DFT results

Crystal	Space group	Case	Theory	Remark	Result	experimental value
NaLuSb$_{2}$O$_{6}$	R3	-	DFT (PBEsol)	-	lowest optical phonon at the zone centre (negative if imaginary) 101.2 cm⁻¹; mean electronic relative permittivity 5.297; long-wavelength refractive index (mean over directions) 2.301	-
α-ThSi2-type LaSi$_{2}$	-	-	DFT (PBEsol)	without LO-TO splitting	highest zone-center phonon frequency 413 cm⁻¹	-
Nb3AsN	Pm-3m	-	MACE-MPA-0 (machine-learned potential)	-	bulk modulus 258 GPa	-
ZrMoS$_{2}$Te$_{2}$	P3m1	-	r2SCAN+rVV10	-	formation energy -0.89 eV per atom	-
Ag$_{2}$HgGeS$_{2}$Te$_{2}$	C2	-3% axial strain in the [010] direction	HSE06 hybrid DFT	-	calculated smallest direct gap 0.745 eV	-
Hg$_{3}$ZnSe$_{4}$	R3m	-	Stillinger-Weber (force field)	-	lowest optical phonon at the zone centre (negative if imaginary) 30.40 cm⁻¹	-
SrCaIr$_{4}$Ge$_{4}$	Cmmm	-	PET-OMAD-S (machine-learned potential)	-	shear modulus (Hill average) 66.16 GPa; Young's modulus (Hill average) 167.0 GPa; highest zone-centre vibration of the computed cell 266.4 cm⁻¹; energy of mixing from SrIr2Ge2 and CaIr2Ge2 in the I4/mmm structure 2.913 meV/atom; Poisson's ratio (Hill average) 0.262; longitudinal speed of sound in a polycrystal 4.341 km/s	-
Mg4HgSe2Te3	Imm2	-	r2SCAN meta-GGA	-	volume 30.9 Å³ per atom	-
CsHI$_{2}$	C2/c	-	rVV10	-	bulk modulus 9 GPa	-
PdNiSi2	Pmn21	-	DFT (PBEsol)	-	elastic Debye temperature 447.5 K	-
BaSr$_{3}$H$_{4}$P$_{4}$	Imm2	-	rev-vdW-DF2	-	hole mass (harmonic mean over directions) 0.612 m_e	-
Ba$_{2}$CuO$_{3}$	Immm	-	r2SCAN+rVV10	-	density of states within about 0.2 eV of the Fermi level 0.113 states/eV per atom	-
Ni$_{2}$AuAl	P4/mmm	-	DFT-LDA	doubtful: the average over energy may be far from the value at the Fermi level itself, and can even change the other way	density of states within about 0.2 eV of the Fermi level 0.355 states/eV per atom; mean Fermi velocity 2.695 10⁵ m/s	-
pyrite-type PtSb$_{2}$	Pa-3	(001) plane strained biaxially by -0.75%	mBEEF	-	density of states within about 0.4 eV of the Fermi level 0.141 states/eV per atom; energy relative to the unstrained cell 2.235 meV/atom; mean in-plane stress, positive in tension -2.216 GPa	-
V$_{6}$B$_{3}$C	Amm2	-	MS-B86bl	-	volume 9.6 Å³ per atom	-
Al$_{2}$BP$_{3}$	Imm2	(001) plane strained biaxially by +1.5%	r2SCAN meta-GGA	-	energy relative to the unstrained cell 4.371 meV/atom; mean in-plane stress, positive in tension 2.687 GPa	-
ZrPtS2Te2	P3m1	-	rVV10	-	calculated band gap 0.00 eV	-
Mo$_{2}$CSi	Pmm2	-	DFT-LDA	-	volume 12.4 Å³ per atom	-
CuAlTe2	Pm	at 0.5 GPa	DFT-LDA	-	calculated band gap 0.39 eV	CuAlTe2 (I-42d) at ambient pressure: band gap = 2.18 eV (single crystal, 80 K, absorption edge from transmission and reflection)
TiNbRh$_{4}$Al$_{2}$	Pmm2	-	SevenNet-l3i5 (machine-learned potential)	-	formation energy -0.70 eV per atom	-
YRh	Pm-3m	on the lattice of ScRh	DFT (PBEsol)	-	density of states within about 0.2 eV of the Fermi level 0.501 states/eV per atom; mean Fermi velocity 5.078 10⁵ m/s	-
Ir3Ga2Al	P4/mmm	+1.5% biaxial strain in the (001) plane, other dimensions held	HSE06 hybrid DFT	-	energy relative to the unstrained cell 10.50 meV/atom; mean in-plane stress, positive in tension 7.992 GPa	-
CdMgS$_{2}$	Pmn2$_{1}$	-	r2SCAN+D3(BJ)-ATM	-	lowest optical phonon at the zone centre (negative if imaginary) 49.29 cm⁻¹; mean electronic relative permittivity 4.516; long-wavelength refractive index (mean over directions) 2.125	-
CsRbSe	P4/nmm	-	r2SCAN meta-GGA	-	hole mass (harmonic mean over directions) 1.527 m_e	-
CuGeNO	Pmc2$_{1}$	-	MACE-MPA-0 (machine-learned potential)	-	formation energy -0.61 eV per atom	-
BaMgAu2Ga	I-4m2	-	r2SCAN meta-GGA	-	resistivity at 300 K 29.3 μΩ cm	-
AlBr8InY2	P-1, No. 2	using the Y2AlInI8 cell parameters	evGW@r2SCAN	-	calculated band gap 5.02 eV	-
SrHfNiAs$_{2}$	I-4m2	-	DFT (PBEsol)	-	lowest optical phonon at the zone centre (negative if imaginary) 82.69 cm⁻¹	-
ScV$_{3}$N$_{4}$	Cmmm	-	PET-OMat-S (machine-learned potential)	-	lowest optical phonon at the zone centre (negative if imaginary) -172.6 cm⁻¹	-
BaSbAsO$_{6}$	P312	-	DFT (PBEsol)	without LO-TO splitting	highest zone-center phonon frequency 677 cm⁻¹	-
Cd$_{7}$S$_{4}$TeSe$_{2}$	Cm	-	optB88-vdW	doubtful: it includes the strain energy of another functional's geometry	formation energy -0.69 eV per atom	-
BeMg2ZnS4	P-42m	-	DFT (PBEsol)	-	shear modulus (Hill average) 27.51 GPa; Young's modulus (Hill average) 73.09 GPa; highest zone-centre vibration of the computed cell 491.2 cm⁻¹; energy of mixing from BeZn3S4 and BeMg3S4 in the P-43m structure 8.177 meV/atom; Poisson's ratio (Hill average) 0.329; longitudinal speed of sound in a polycrystal 6.327 km/s	-